Calculated properties

According to GFN1-xTB (tight binding), GeSi3 (P3m1, trigonal) (+2% biaxial strain in the (10-10) plane, other dimensions held) (remark: without LO-TO splitting) has a maximum zone-center phonon frequency (no LO-TO splitting) of 416 1/cm. When Si0.75Ge0.25 (diamond-type random alloy, Fd-3m) is measured, the highest zone-centre phonon is 502 cm⁻¹ (film, 300 K, Raman scattering).

According to SevenNet-l3i5 (machine-learned potential), InSc4YN6 (C2, monoclinic) (remark: without LO-TO splitting) has a maximum zone-center phonon frequency (no LO-TO splitting) of 602 1/cm.

At the MACE-MPA-0 (machine-learned potential) level, Zn4SnS6 (Cc) (remark: without LO-TO splitting) shows a maximum zone-center phonon frequency (no LO-TO splitting) of 411 1/cm.

According to rev-vdW-DF2, 1T-PtTe2 (remark: without LO-TO splitting) has a maximum zone-center phonon frequency (no LO-TO splitting) of 164 1/cm.

According to CHGNet 0.3.0 (machine-learned potential), V3TaO8 (Cmmm, orthorhombic) (remark: without LO-TO splitting) has a maximum zone-center phonon frequency (no LO-TO splitting) of 757 1/cm.

According to LDA, rock-salt NbC (Fm-3m) (remark: without LO-TO splitting) has a maximum zone-center phonon frequency (no LO-TO splitting) of 548 1/cm. As measured, NbC (Fm-3m) has a zone-centre TO phonon of 17 THz (zone-centre optical mode, TO and LO not distinguished).

According to MACE-MPA-0 (machine-learned potential), AlOsBa2Se6 (Fm-3m, cubic) (remark: without LO-TO splitting) has a maximum zone-center phonon frequency (no LO-TO splitting) of 203 1/cm.

According to PBEsol, BaB6 (Pm-3m, cubic) (remark: without LO-TO splitting) has a maximum zone-center phonon frequency (no LO-TO splitting) of 1131 1/cm.

According to PET-OMat-S (machine-learned potential), TiSiC2 (R3m) (remark: without LO-TO splitting) has a maximum zone-center phonon frequency (no LO-TO splitting) of 734 1/cm.

At the PET-MAD-S 1.6 (machine-learned potential) level, Al3NPAs (P3m1, trigonal) (remark: without LO-TO splitting) shows a maximum zone-center phonon frequency (no LO-TO splitting) of 691 1/cm.

At the r2SCAN level, B3 AlP (+1.5% biaxial strain in the (001) plane) (remark: without LO-TO splitting) shows a maximum zone-center phonon frequency (no LO-TO splitting) of 432 1/cm. Experimentally, unstrained AlP (zincblende, F-43m) has a zone-centre TO phonon of 54.5 meV.

According to PET-OMat-S (machine-learned potential), AlGaInP3 (P3m1, trigonal) (remark: without LO-TO splitting) has a maximum zone-center phonon frequency (no LO-TO splitting) of 436 1/cm.

According to PBEsol, antiperovskite Ca3SbN (+2% uniaxial strain along [110], other dimensions held) (remark: without LO-TO splitting) has a maximum zone-center phonon frequency (no LO-TO splitting) of 322 1/cm.

According to LDA, cubic TiH2 (-1.2% uniaxial strain along [111]) (remark: without LO-TO splitting) has a maximum zone-center phonon frequency (no LO-TO splitting) of 1371 1/cm.

According to GFN1-xTB (tight binding), 3R-MoSe2 (R3m, rhombohedral) (remark: doubtful: it relaxed to a cell whose proportions differ from the given one's by over 8%; without LO-TO splitting) has a maximum zone-center phonon frequency (no LO-TO splitting) of 290 1/cm. Experiment gives MoSe2 (monolayer, P63/mmc) a highest zone-centre phonon of 355.1 cm⁻¹ (monolayer, 4 K, near-resonant Raman).

At the PET-OMAD-S (machine-learned potential) level, In3NPAs (P3m1) (remark: without LO-TO splitting) shows a maximum zone-center phonon frequency (no LO-TO splitting) of 482 1/cm.